Calculated properties

Calculations on Mg2SSe [I-42d] with DFT-r2SCAN yield a unit-cell parameter a of 5.807 angstrom and a lattice parameter c of 11.59 angstrom. In experiments on WAs2 (C2/m), a = 9.079, b = 3.318, c = 7.692 Å (on the paper's own axes). Calculations on WAs2 [C2/m] with DFT-r2SCAN yield a unit-cell parameter a of 9.078 angstrom, a b-axis lattice constant of 3.349 angstrom and a lattice parameter c of 7.712 angstrom. Calculations on monoclinic La$_4$LuO$_9$Y [Cm] with DFT-HSE06 yield a unit-cell parameter a of 13.61 angstrom, a b-axis lattice constant of 3.881 angstrom and a lattice parameter c of 8.999 angstrom. With DFT-r2SCAN, we obtain for tetragonal Al$_8$Cu$_3$Ir$_2$Ni$_3$ [P4mm] a unit-cell parameter a of 4.133 angstrom and a lattice parameter c of 11.88 angstrom. With DFT-r2SCAN, we obtain for an O$_\text{C}$ center (site 1 of 2) in rhombohedral C$_3$P$_2$Ti$_5$ [R$\bar{3}$m] (1-in-12 replacement) a unit-cell parameter a of 3.170 angstrom, a lattice parameter c of 41.55 angstrom, a doped-site bond distance d$_{avg}$, averaged over the 6 nearest neighbours of 2.198 angstrom and a volumetric strain based on volume per atom of -0.323 %. Calculations on orthorhombic Al$_3$Ga$_3$InSb$_7$ [Imm2] with DFT-r2SCAN yield a unit-cell parameter a of 4.393 angstrom, a b-axis lattice constant of 4.396 angstrom and a lattice parameter c of 43.46 angstrom. With DFT-r2SCAN, we obtain for an Au$_\text{Rh}$ center in tetragonal RhTi$_2$ [I4/mmm] (1-in-9 replacement) a unit-cell parameter a of 3.065 angstrom, a lattice parameter c of 9.832 angstrom, a doped-site bond distance d$_{avg}$, averaged over the 8 nearest neighbours of 2.723 angstrom and a volumetric strain based on volume per atom of 1.221 %. Calculations on tetragonal Al$_3$CoIrRh [P4mm] with DFT-r2SCAN yield a unit-cell parameter a of 2.949 angstrom, a lattice parameter c of 8.759 angstrom, a D$_{calc}$ of 9.483 g/cc, a ⟨d$_{NN}$⟩ of 2.526 angstrom and a min. internuclear distance of 2.481 angstrom.